Simulation summary

Formula & Space group & Case & observed & Functional & Remark & Result \\
\hline
wolframite-type magnesium wolframate & - & - & - & Boltzmann equation in r2SCAN & - & ratio of coherence conductivity κc to total lattice thermal conductivity κL at 300 K (BTE with the r2SCAN functional) 4.55 %; ratio of κL in the most conductive direction to that in the least conductive at 300 K (Boltzmann transport, r²SCAN) 1.95; 300 K lattice thermal conductivity (LTC) in the lowest-κ direction from r2SCAN Boltzmann transport calculations 5.27 W/m·K; r2SCAN BTE mode-averaged phonon linewidth normalized by frequency at 300 K 1.60 %; κl,avg at T = 300 K (r²SCAN) 7.4 W/m·K \\
CuBe2AlTe4 & I-42m, tetragonal & - & - & r2SCAN+rVV10 & - & lattice thermal conductivity along the a axis at 300 K from the Boltzmann transport equation with r2SCAN 19.58 W/m·K; lattice contribution to the thermal conductivity along b at 300 K (Boltzmann transport, r2SCAN meta-GGA) 19.58 W/m·K; lattice thermal conductivity along the c axis at 300 K (BTE, r2SCAN) 17.51 W/m·K; phonon MFP at 50% of cumulative κL at 300 K from the Boltzmann transport equation with r2SCAN 178.0 nm; Tr(κL)/3 of the isotopically pure material at 300 K (BTE, r2SCAN functional) 20.12 W/m·K; four-phonon scattering rate of heat-carrying phonons normalized to their total rate at 300 K (Boltzmann equation, r2SCAN functional) 11.9 % \\
LuMgCrS4 & Imma, orthorhombic & - & - & r2SCAN & - & compression modulus 75 GPa \\
chalcopyrite lithium indium ditelluride & I-42d, tetragonal & - & - & r2SCAN & - & lattice thermal conductivity along the a axis at 300 K from the Boltzmann transport equation with r2SCAN 4.62 W/m·K; lattice contribution to the thermal conductivity along b at 300 K (Boltzmann transport, r2SCAN meta-GGA) 4.62 W/m·K; lattice thermal conductivity along the c axis at 300 K (BTE, r2SCAN) 6.35 W/m·K; phonon MFP at 50% of cumulative κL at 300 K from the Boltzmann transport equation with r2SCAN 137.3 nm; Tr(κL)/3 of the isotopically pure material at 300 K (BTE, r2SCAN functional) 5.29 W/m·K; four-phonon scattering rate of heat-carrying phonons normalized to their total rate at 300 K (Boltzmann equation, r2SCAN functional) 22.3 % \\
rhombohedral BiFeO3 & R3c & - & - & r2SCAN with the gap of HSE06, with independent particles & - & film extinction coefficient at 248 nm 0.90; refractive index n of the film at 248 nm 3.07 \\
barite-type barium manganate(VI) & - & - & density = 4.85 g/cm³ (298 K) & r2SCAN & - & calculated density 4.67 g/cm3; energy above the convex hull of competing phases -19 meV per atom \\
CaBeO2 & P212121, orthorhombic & - & - & HSE06 & - & computed minimum vertical gap between the valence and conduction bands 7.18 eV \\
Co5Ir & C2/m, monoclinic & - & - & PBEsol & - & mean spin polarisation of the phonon-limited current 30 %; largest phonon-limited transport spin polarisation along any direction 45 %; absolute value of the average spin polarisation of the phonon-limited current 30 %; phonon-limited resistivity along the most conductive direction at 300 K 14.26 μΩ-cm \\
Cu8GeS6 & Pna21, orthorhombic & - & Cu8GeS6 (α, Pmn21): formation enthalpy = -425.9 kJ/mol (298 K, EMF) & r2SCANh & - & heat of formation -0.30 eV/atom \\
Ge(TeO3)2 & P21/c, monoclinic & - & volume = 14.81 Å³/atom (293 K, diffraction) & HSEsol & - & mean atomic volume 14.8 A^3/atom \\
BaLa2Sc2O7 & P42/mnm, tetragonal & - & - & r2SCAN & - & mean atomic volume 14.6 A^3/atom \\
K3In4Bi4 & Immm, orthorhombic & - & - & r2SCAN+rVV10 & - & calculated density 6.22 g/cm3; energy above the convex hull of competing phases 39 meV per atom; energy of cohesion 2.45 eV/atom; total DOS at the Fermi energy 0.25 per eV per atom \\
MnIrO4 & I41md & temperature: 300, mass of: Ir, mass: 55.0 & - & Boltzmann equation in r2SCAN, with Ir's mass set to 55 & without scattering by spins & κl,b (300 K, BTE, r2SCAN, mass substitution on one element) 44.97 W/m·K; r²SCAN Boltzmann transport lattice thermal conductivity κ_lat along c at 300 K with an artificial mass for one element 65.50 W/m·K \\
CsNaGa2H8 & R-3, rhombohedral & - & - & HSE06 & - & computed band gap 6.23 eV \\
wurtzite-derived beryllium silicon nitride & - & - & - & r2SCAN & - & r2SCAN Boltzmann-transport lattice thermal conductivity κl along the best-conducting direction at 300 K 146.84 W/m·K \\
Tb3Ga8 & C2/m & - & - & r2SCAN & 4f moments left out & net magnetic moment μ 0.00 Bohr magnetons per atom \\
PrZnGa3 & I4mm, tetragonal & - & - & r2SCAN & - & electrical resistivity of a square nanowire 8 nm wide at 300 K (r2SCAN, with any SOC correction) 43.9 μΩ-cm; Drude relaxation time at 300 K (r2SCAN, with any spin-orbit correction) 12.8 fs; electron-phonon resistivity at 77 K in the Ziman approximation 4.42 μΩ-cm; r2SCAN plasma energy including any spin-orbit correction 4.17 eV; phonon-limited TCR at 300 K (r2SCAN, including any SOC correction) 0.348 % per K; resistivity anisotropy ρ_max/ρ_min (r2SCAN, with any spin-orbit correction) 3.22 \\
Li2ZnSnTe4 & I-42m, tetragonal & - & - & r2SCAN+rVV10 & - & heat of formation -0.63 eV/atom \\
chalcopyrite copper indium disulfide & I-42d, tetragonal & - & formation enthalpy = -222 kJ/mol (give or take 0.034, from 902 to 1,110 K, by Knudsen-cell mass spectrometry) & r2SCAN+rVV10 & - & heat of formation -0.63 eV/atom \\
Mg2FeNb2O8 & C2/c, monoclinic & - & - & r2SCAN+U & without scattering by spins & r2SCAN+U phonon thermal conductivity in the a direction at 300 K from Boltzmann transport theory 4.03 W/m·K; lattice thermal conductivity along the b axis at 300 K (BTE, r2SCAN+U) 4.45 W/m·K; c-axis lattice thermal conductivity at 300 K from the Boltzmann transport equation with r2SCAN+U 5.63 W/m·K; lattice thermal conductivity along the most conductive direction at 300 K (BTE, r2SCAN+U) 5.80 W/m·K; r2SCAN+U BTE mean phonon thermal conductivity at 300 K neglecting phonon-isotope scattering 4.72 W/m·K \\
Mg2IrSn & P63/mmc & (0001) surface & - & r2SCAN & - & WF 3.08 eV \\
SrGa4O7 & C2/c, monoclinic & (111)-oriented surface & - & r2SCAN & - & valence band maximum below the vacuum level 5.88 eV \\
In2HfS3 & P21/m, monoclinic & - & - & r2SCAN & - & calculated density 5.48 g/cm3; energy above the convex hull of competing phases 29 meV per atom; energy of cohesion 4.45 eV/atom \\
imiterite Ag2HgS2 & - & - & volume = 20.34 Å³/atom (diffraction) & rev-vdW-DF2 & - & mean atomic volume 20.6 A^3/atom \\
Ti2Si2O7 & C2/m, monoclinic & - & - & HSE06, on the structure from r2SCAN & - & optical permittivity ε_opt 3.39 \\
KZnAs & P-6m2, hexagonal & - & - & r2SCAN & - & heat of formation -0.60 eV/atom \\
Fe2O(BO3) warwickite & P21/c, monoclinic & - & - & r2SCAN+U+rVV10 & - & IIR of the most intense line 1554 km/mol per formula unit; ΣI_IR/V (all modes) 91.10 km/mol per Å³; relative contribution of the strongest band to the total infrared intensity 25 %; maximum phonon frequency ω_max at the Gamma point (no NAC) 1371 1/cm \\
NaCu4S4 & P-3m1, trigonal & - & - & isotropic Eliashberg theory in r2SCAN & - & r2SCAN-based isotropic Migdal–Eliashberg critical temperature corrected for spin-orbit interaction where applicable 0.0 K \\
Ba2ZnTeO6 & Fm-3m, cubic & - & - & r2SCAN & - & lattice thermal conductivity along the a axis at 300 K from the Boltzmann transport equation with r2SCAN 4.45 W/m·K; lattice contribution to the thermal conductivity along b at 300 K (Boltzmann transport, r2SCAN meta-GGA) 4.45 W/m·K; lattice thermal conductivity along the c axis at 300 K (BTE, r2SCAN) 4.45 W/m·K; phonon MFP at 50% of cumulative κL at 300 K from the Boltzmann transport equation with r2SCAN 15.8 nm; Tr(κL)/3 of the isotopically pure material at 300 K (BTE, r2SCAN functional) 4.49 W/m·K; four-phonon scattering rate of heat-carrying phonons normalized to their total rate at 300 K (Boltzmann equation, r2SCAN functional) 13.1 % \\
double perovskite yttrium nickel manganite & - & - & - & r2SCAN+U, with HSE06's ε∞ & - & highest zone-centre phonon wavenumber with the longitudinal-optical (LO) correction 697 1/cm; maximum principal refractive index n_max 2.32 \\
MgCdTe2 & P-4m2 & - & - & DD-RSH-CAM with spin-orbit coupling & - & computed band gap 2.62 eV \\
Ag2GaBS4 & I-4 & - & - & r2SCAN+rVV10 & - & compression modulus 84 GPa \\